DFT results

optPBE-vdW run on (0 1 0)-oriented Pb5CdSe6 surface (space group C2/m), thickness t = 12.8 Å finished: E_vac − E_VBM = 4.9 eV
AM05+U run on BeZn3S4 (space group P-43m) finished: harmonic mean of the directional hole effective masses = 0.475 m_0, arithmetic mean of the Voigt and Reuss shear moduli = 43.10 GPa, aggregate Young's modulus Y (VRH) = 109.8 GPa, stiffness matrix element C11 = 118.8 GPa, stiffness matrix element C12 = 62.38 GPa, stiffness matrix element C44 = 57.30 GPa
MACE-MPA-0 (machine-learned potential) run on CrPt4Cu3 (space group C2/m), palladium atom occupying a copper lattice site (next to 4 Cr and 8 Pt), sublattice concentration 1/12 finished: substitution energy = 0.2 eV
HISS run on Rb2TeO2F4 (space group C2/m) finished: average electron effective mass = 0.72 m_0
HSE06 run on Sc3GaAl2N6 (space group P-3m1), neutral Sc vacancy (site 2 of 2), 48-atom cell (remark: doubtful: the moment doesn't fit the electron count, so bands are partly filled on this k-mesh) finished: calculated width of the largest electronic gap close to EF = 2.011 eV, calculated electronic gap between occupied and empty levels = 0.000 eV, total spin magnetic moment of the cell = 2.5 Bohr magnetons, maximum atom-resolved spin moment = 0.263 Bohr magnetons
r2SCAN run on ZrTi4Pt (space group Cmmm) finished: E_form = -0.4 eV/atom
r2SCAN run on (1 0 0)-oriented Ta3V2C5 surface (space group C2/m), thickness t = 4.4 Å finished: electronic DOS in a window of about ±0.2 eV centered on the Fermi energy = 0.484 states/eV per atom
MACE-MPA-0+D3(BJ) (machine-learned potential) run on Ti6In2Se (space group Fm-3m) finished: bulk modulus K = 121 GPa
r²SCAN+D3(BJ) run on ZrS2I2 (space group P-1), neutral native iodine interstitial, supercell of 30 atoms finished: largest displacement of a host atom = 0.572 angstrom
PBEsol run on BaPdP (space group P2_13), neutral antisite palladium on the phosphorus sublattice, supercell of 24 atoms finished: electronic DOS in a window of about ±0.4 eV centered on the Fermi energy = 0.418 states/eV per atom
LDA run on (10-10)-oriented Mg2Tl surface (space group P-62m), thickness t = 21.1 Å finished: vacuum work function = 4.0 eV
HSE06 run on BiNbO4 (space group I4_1/a) finished: cell volume per atom = 13 Å³ per atom; vs measured: BiNbO4 (P-1): volume 13.55 Å³/atom (diffraction)
vdW-DF3-opt1 run on ZrTe2 (space group C2/m) finished: electronic DOS in a window of about ±0.2 eV centered on the Fermi energy = 0.328 states/eV per atom
SevenNet-0 (machine-learned potential) run on Ni6Zn2C (space group P4/mmm) finished: cell volume per atom = 11 Å³ per atom
HSE06 run on (0 1 0)-oriented Mn3Ga2Al surface (space group Cmmm), thickness t = 11.4 Å finished: vacuum work function = 4.4 eV
HSE06 run on GaAl3B2As6 (space group P3m1), silicon atom occupying an arsenic lattice site (site 3 of 6), sublattice concentration 1/24 (remark: doubtful: it includes the strain energy of another functional's geometry) finished: substitution energy = 2.4 eV
PBEsol+U run on (0 0 1)-oriented CoVO4 surface (space group C2/m), thickness t = 17.8 Å finished: CBM depth below vacuum = 5.3 eV
PBEsol+SOC run on (10-10)-oriented UCuGa surface (space group P6_3/mmc), thickness t = 15.8 Å finished: magnetization M = 0.7 μ_B/atom
r2SCAN run on Sr4Zn3F14 (space group P-62m) finished: unit-cell edge length a = 6.773 angstrom, c-axis lattice parameter = 7.122 angstrom, crystallographic density Dx = 4.769 g/cm³, average nearest-neighbor distance ⟨dNN⟩ = 2.150 angstrom, average distance from Sr to its 9 nearest neighbors = 2.574 angstrom
PBEsol run on (11-20)-oriented CoAuSn6 surface (space group R-3), thickness t = 12.6 Å finished: calculated band gap = 0.0 eV
PBEsol run on La7Bi3N2 (space group I4/mmm), phosphorus atom occupying a bismuth lattice site (9-fold site), sublattice concentration 1/6 finished: substitution energy = 0.0 eV
SCAN run on CaPt4Si2 (space group P4_2/mnm), sodium atom occupying a calcium lattice site, sublattice concentration 1/4 finished: electronic DOS in a window of about ±0.4 eV centered on the Fermi energy = 0.386 states/eV per atom
r2SCAN run on (0 0 1)-oriented Sr2VN3 surface (space group C2/c), thickness t = 6.1 Å finished: CBM depth below vacuum = 1.9 eV
PBEsol run on Ta3CrC4 (space group P4/mmm), vanadium atom occupying a chromium lattice site, sublattice concentration 1/4 finished: substitution energy = -1.3 eV
r2SCAN run on ZrS2, I substituting for S in a sheet, 1 in 24 finished: unit-cell edge length a = 3.698 angstrom, thickness d from the bottommost to the topmost atom = 3.467 angstrom, mean distance between the dopant and its 3 nearest neighbours = 3.063 angstrom, change in the in-plane area per atom = 0.263 %
rMS-RPBEl run on Ca2Pd3Zn (space group R-3m), neutral zinc monovacancy, supercell of 24 atoms finished: electronic DOS in a window of about ±0.4 eV centered on the Fermi energy = 0.383 states/eV per atom
r²SCAN+D3(BJ)-ATM+SOC run on Ga7AlAs8 (space group Fmm2), Zn substituting for Ga (site 2 of 3), 1 in 14 (remark: doubtful: it includes the strain energy of another functional's geometry) finished: substitution energy = 0.7 eV
r²SCAN+SOC run on (1 0 1)-oriented AgAl3 surface (space group P4/nmm), thickness t = 11.3 Å (remark: doubtful: it includes the strain energy of another functional's geometry) finished: surface energy γ = 0.9 J m-2
r²SCAN+rVV10 run on SrPb2Te3 (space group P-3m1), (11-20) surface, 4.6 Å film (remark: doubtful: it includes the strain energy of another functional's geometry) finished: surface energy γ = 0.4 J m-2
PBEsol+DMFT run on ScNiAlO4 (space group Imma), neutral oxygen monovacancy (2-fold site), supercell of 28 atoms (remark: not the ground state) finished: largest screened d-shell local moment in the paramagnetic phase = 1.877 Bohr magnetons, largest unscreened (instantaneous) d-shell local moment = 1.916 Bohr magnetons
HSE06 run on AgP3O8 (space group C2/m), (110) surface, 12.3 Å film finished: average nearest-neighbor distance ⟨dNN⟩ = 1.572 angstrom, film thickness (nucleus to nucleus) = 11.48 angstrom, minimum atomic pair distance r_min = 1.451 angstrom
PBEsol run on TiGaF5 (space group C2/c), scandium atom occupying a titanium lattice site, sublattice concentration 1/4 finished: substitution energy = -1.2 eV